First-principles data

PET-OMat-S+D3(BJ) (machine-learned potential) run on monoclinic Ta2Ca3O8 (C2/m, no. 12) finished: volume = 14.7 Å³ per atom
OFR2 run on tetragonal CdAu2Zr3 (P4/mmm, no. 123), in the Zr3Au2In lattice finished: electronic DOS in a window of about ±0.2 eV centered on the Fermi energy = 1.123 states/eV per atom
vdW-DF3-opt2 run on trigonal Pt2TiS3Se3 (P3m1, no. 156) finished: volume = 19.8 Å³ per atom
LDA run on tetragonal Ni2SrP2 (I4/mmm, no. 139) (remark: doubtful: it relaxed to a cell whose proportions differ from the given one's by over 8%) finished: volume = 15.4 Å³ per atom
PET-MAD-S 1.6 (machine-learned potential) run on triclinic Zn4Be2Se4STe (P1, no. 1) finished: volume = 21.2 Å³ per atom
SevenNet-0 (machine-learned potential) run on Mg2TiTaN4 (P2/m) finished: heat of formation = -1.27 eV/atom
LDA+SOC run on Ba3Mg2Cu2As4 (P-3m1) finished: minimum optical phonon frequency ω_min at the Γ point (imaginary modes negative) = 48.58 cm-1
SOGGA run on wurtzite CdO (P63mc, no. 186), uniaxially strained by -1% along [1-100] (remark: without LO-TO splitting) finished: ω_max(Γ) = 436 cm-1 [measured: unstrained CdO (rocksalt, Fm-3m): highest zone-centre phonon = 262 cm⁻¹ (infrared measurements)]